Computed values

Q: What does HSE06 hybrid DFT give for ScBN2 (P4/mmm, #123)?
A: The calculated E_gap is 0.00 eV.

Q: What does HSE06@PBE give for Li2TaNbO6 (C2) (+1.5% uniaxial strain along [010])?
A: The calculated E_gap is 5.75 eV.

Task: estimate the HSE06@PBE result for K2TaSbO6 (P4/mmm, #123).
Answer: calculated E_gap 2.41 eV

Task: estimate the HSE06@PBE result for AsSbSTe2 (R3m, #160) (remark: doubtful: the step to a band edge, which was taken from another method's bands, may not hold here).
Answer: calculated E_gap 0.39 eV

Q: What does DFT-LDA give for Ge2Ga2Te5 (P-3m1, #164) (biaxial ε_∥ = -1.2%, (0001) plane)?
A: The calculated E_gap is 0.00 eV.

Task: estimate the DFT (PBEsol) result for Ti2Sn2S7Se (P3m1).
Answer: calculated E_gap 0.00 eV

Q: What does GW (G0W0 from PBE) give for NaSbTe2 (P3m1, #156)?
A: The calculated E_gap is 0.61 eV.
Experiment gives NaSbTe2 (alloy, Fm-3m) a band gap of 0.47 eV.

Task: estimate the r2SCAN+SOC result for NbRe3 (Cmmm, #65).
Answer: calculated E_gap 0.00 eV

Task: estimate the rSCAN result for BST 50/50 (R3m, #160).
Answer: calculated E_gap 2.41 eV
In the lab, Ba0.5Sr0.5TiO3 (alloy, Pm-3m) shows an optical gap of 3.05 eV (film, spin-coated at 5500 rpm on Si(100), annealed 850 C, reflectance Tauc plot).

Task: estimate the DFT-LDA result for Rb2SbNbO6 (Fm-3m, #225).
Answer: calculated E_gap 1.95 eV

Q: What does r2SCAN meta-GGA give for HgZn3S4 (P-4m2, #115) (biaxial ε_∥ = +2.4%, (001) plane)?
A: The calculated E_gap is 1.58 eV.

Q: What does HSE06 hybrid DFT give for HfSiC2 (P3m1, #156)?
A: The calculated E_gap is 1.58 eV.